When Cs2SrSnGeSe4 (Cm) is calculated with revTPSS, the calculated band gap Eg is 1.00 eV.
When the (110) surface of Zr4N (Cmce) (11.1 Å film) is calculated with LDA (remark: doubtful: it includes the strain energy of another functional's geometry), the surface energy γ is 2.52 J/m2.
We ran r2SCAN+D3(BJ)-ATM on a Ge-for-As substitution in Ba2Ca2As2O (I4/mmm, no. 139) (1 out of 10) and found that its energy of substitution is 2.57 eV.
When an isolated sheet of In4Se3S is calculated with r2SCAN+D4 (remark: doubtful), the electron affinity is 4.29 eV.
We ran r2SCAN+SOC on a neutral W-on-Mo antisite defect in Nb2W3Mo2 (R-3m, no. 166) (calculated in a cell of 28 atoms) and found that its density of states within about 0.4 eV of the Fermi energy is 0.438 states/eV per atom.
We ran HSE06 on LaY3Cu4S4Te4 (P1, no. 1) and found that its K0 is 66 GPa.
When Ag4SnSb (P4/mmm) is calculated with HSE06, the calculated band gap Eg is 0.00 eV.
When Cd3ZnS3Se (Cm) is calculated with optB88-vdW, the harmonic mean of the directional hole effective masses is 0.306 m₀.
We ran PBEsol on the (100) facet of FePt4Pd4 (I4/mmm, no. 139) (8.2-Å-thick slab) and found that its net magnetization is 0.60 μ_B/atom.
We ran HSE06 on the (100) facet of FeCoGa (I4mm, no. 107) (7.1-Å-thick slab) (remark: doubtful) and found that its workfunction is 3.56 eV.
We ran optPBE-vdW on a neutral In-site vacancy (site 1 of 3) in In5Al (Cmmm, no. 65) (calculated in a cell of 36 atoms) and found that its density of states within about 0.4 eV of the Fermi energy is 0.476 states/eV per atom.
We ran PBEsol on Ta5Nb3N8 (Amm2, no. 38) and found that its E_f is -1.28 eV atom⁻¹.
We ran SOGGA on MnFe3Ni (I4mm, no. 107) and found that its density of states within about 0.2 eV of the Fermi energy is 1.580 states/eV per atom, its spin polarization near the Fermi level is -24.77 % and its largest local spin magnetic moment μ_spin is 2.532 μB.
When the (110) facet of WMo2Cr (P4mm, no. 99) (4.3-Å-thick slab) is calculated with r2SCAN, the density of states within about 0.2 eV of the Fermi energy is 1.120 states/eV per atom.
When a neutral C-on-N antisite defect in NiCN2 (Cmcm, no. 63) (calculated in a cell of 32 atoms) is calculated with B3LYP, the largest local spin magnetic moment μ_spin is 1.555 μB.
We ran r2SCAN on Hf6Fe5Ni (Immm) and found that its density of states within about 0.4 eV of the Fermi energy is 0.575 states/eV per atom.
We ran PBEsol+U on the (11-20) facet of UBi2O6 (P-3m1, no. 164) (7.7-Å-thick slab) and found that its electron affinity is 3.21 eV.
When Cs2KInF4 (Cm, no. 8) is calculated with r2SCAN, the calculated band gap Eg is 3.50 eV.
We ran HSE12s on PtCu6 (R-3, no. 148) and found that its density of states within about 0.4 eV of the Fermi energy is 0.229 states/eV per atom.
When a Te-for-Ta substitution in M'-GdTaO4 (1 out of 4) is calculated with OFR2, the net μ_spin per cell is 27 μB and the largest local spin magnetic moment μ_spin is 6.643 μB.
When an isolated sheet of ZrSe2 (R-3m, no. 166) (number of layers: 1) is calculated with rVV10, the electron affinity is 5.23 eV. Experimentally, ZrSe2 (P-3m1) has an electron affinity of 5.02 eV ((001) face, photoemission threshold minus known band gap).
We ran SOGGA on the (101) facet of MgZr4Rh5 (P4/mmm, no. 123) (12.7-Å-thick slab) and found that its workfunction is 3.52 eV.
We ran r2SCAN on Tl5AgO2S (P4/mmm, no. 123) and found that its density of states within about 0.4 eV of the Fermi energy is 0.142 states/eV per atom.
We ran PET-OMat-S (machine-learned potential) on the (0001) facet of NpBr3 (P63/m, no. 176) (6.5-Å-thick slab) and found that its surface energy γ is 0.27 J/m2.